Calculated properties

Measurements on LaN (Fm-3m) find a Debye temperature of 300 K (B1, calorimetric, computed per mole of metal atoms, not per mole of all atoms, low-temperature specific heat). Calculations on rock-salt LaN (Fm-3m) with PBE yield a longitudinal sound speed in the polycrystalline material of 5.573 km/s, an aggregate shear-wave velocity V<sub>S</sub> of 3.138 km/s and an elastic-constant Debye temperature T<sub>D</sub> of 391.7 K. Measurements on Cu (Fm-3m) find a longitudinal speed of sound of 4560 m/s, a transverse speed of sound of 2.27 km/s (298 K) and a Debye temperature of 310 K (fcc, approximate, temperature dependent). With PBEsol, we obtain for copper (Cu) (remark: doubtful) a longitudinal sound speed in the polycrystalline material of 5.249 km/s, an aggregate shear-wave velocity V<sub>S</sub> of 2.574 km/s and an elastic-constant Debye temperature T<sub>D</sub> of 384.5 K. In experiments on WS2 (2M (monoclinic, 1T' layers), C2/m), the Debye temperature is 213.4 K (powder, calorimetric, heat capacity). With PET-MAD-S 1.6 (machine-learned potential), we obtain for tungsten disulfide (WS<sub>2</sub>) (Fd-3m) a longitudinal sound speed in the polycrystalline material of 4.216 km/s, an aggregate shear-wave velocity V<sub>S</sub> of 2.149 km/s and an elastic-constant Debye temperature T<sub>D</sub> of 274.7 K. Calculations on Os<sub>4</sub>SrSb<sub>12</sub> (Im-3) with PET-OMAD-S (machine-learned potential) yield a longitudinal sound speed in the polycrystalline material of 3.979 km/s, an aggregate shear-wave velocity V<sub>S</sub> of 2.130 km/s and an elastic-constant Debye temperature T<sub>D</sub> of 246.0 K. With GFN1-xTB (tight binding), we obtain for rock-salt VC (Fm-3m) a longitudinal sound speed in the polycrystalline material of 7.858 km/s, an aggregate shear-wave velocity V<sub>S</sub> of 4.398 km/s and an elastic-constant Debye temperature T<sub>D</sub> of 707.0 K. With PET-OMat-S (machine-learned potential), we obtain for B2 CdSc (Pm-3m) a longitudinal sound speed in the polycrystalline material of 4.308 km/s, an aggregate shear-wave velocity V<sub>S</sub> of 2.354 km/s and an elastic-constant Debye temperature T<sub>D</sub> of 277.8 K. Calculations on Li3In (Fm-3m) with MACE-MPA-0 (machine-learned potential) yield a longitudinal sound speed in the polycrystalline material of 3.847 km/s, an aggregate shear-wave velocity V<sub>S</sub> of 2.294 km/s and an elastic-constant Debye temperature T<sub>D</sub> of 284.4 K. With CHGNet 0.3.0 (machine-learned potential), we obtain for gamma′-Co<sub>3</sub>Nb a longitudinal sound speed in the polycrystalline material of 5.647 km/s, an aggregate shear-wave velocity V<sub>S</sub> of 2.583 km/s and an elastic-constant Debye temperature T<sub>D</sub> of 376.7 K. Calculations on NiMo<sub>3</sub> (Pm-3m) with PET-OMat-S (machine-learned potential) yield a longitudinal sound speed in the polycrystalline material of 5.309 km/s, an aggregate shear-wave velocity V<sub>S</sub> of 2.156 km/s and an elastic-constant Debye temperature T<sub>D</sub> of 298.4 K. Calculations on NaCl-type neodymium monoselenide with MACE-MPA-0 (machine-learned potential) yield a longitudinal sound speed in the polycrystalline material of 3.876 km/s, an aggregate shear-wave velocity V<sub>S</sub> of 1.973 km/s and an elastic-constant Debye temperature T<sub>D</sub> of 220.2 K. With PBEsol, we obtain for GeS (Fm-3m) (on the lattice of GeSe) a longitudinal sound speed in the polycrystalline material of 4.906 km/s, an aggregate shear-wave velocity V<sub>S</sub> of 3.172 km/s and an elastic-constant Debye temperature T<sub>D</sub> of 372.6 K. Experimentally, Ti (P63/mmc) has a longitudinal speed of sound of 6.07 km/s (polycrystal, 295 K), a transverse speed of sound of 3.12 km/s (at room temperature) and a Debye temperature of 425 K (calorimetric, low-temperature specific heat). Calculations on Ti (Fm-3m) with GFN1-xTB (tight binding) yield a longitudinal sound speed in the polycrystalline material of 7.332 km/s, an aggregate shear-wave velocity V<sub>S</sub> of 3.745 km/s and an elastic-constant Debye temperature T<sub>D</sub> of 473.4 K. In experiments on LaSb (Fm-3m), the Debye temperature is 211 K. Calculations on rock-salt lanthanum antimonide (Fm-3m) with MACE-MPA-0 (machine-learned potential) yield a longitudinal sound speed in the polycrystalline material of 3.869 km/s, an aggregate shear-wave velocity V<sub>S</sub> of 2.267 km/s and an elastic-constant Debye temperature T<sub>D</sub> of 228.0 K. With PBEsol, we obtain for ZnBa<sub>2</sub>TeO<sub>6</sub> (Fm-3m) a longitudinal sound speed in the polycrystalline material of 5.512 km/s, an aggregate shear-wave velocity V<sub>S</sub> of 2.946 km/s and an elastic-constant Debye temperature T<sub>D</sub> of 411.5 K. With PET-OMat-S (machine-learned potential), we obtain for Zn<sub>3</sub>Zr (Pm-3m) a longitudinal sound speed in the polycrystalline material of 4.489 km/s, an aggregate shear-wave velocity V<sub>S</sub> of 2.306 km/s and an elastic-constant Debye temperature T<sub>D</sub> of 299.9 K. Measurements on unstrained SnSe (Pnma) find a transverse speed of sound of 1250 m/s (ultrasonic pulse echo) and a Debye temperature of 142 K (single crystal, 300 K, from elastic constants, from sound velocities along b, ultrasonic pulse-echo). Measurements on unstrained SnSe (α, Pnma) find a longitudinal speed of sound of 2717 m/s. With PBE, we obtain for tin selenide (SnSe) (Fm-3m) (keeping the PbSe lattice) a longitudinal sound speed in the polycrystalline material of 3.525 km/s, an aggregate shear-wave velocity V<sub>S</sub> of 2.142 km/s and an elastic-constant Debye temperature T<sub>D</sub> of 226.6 K.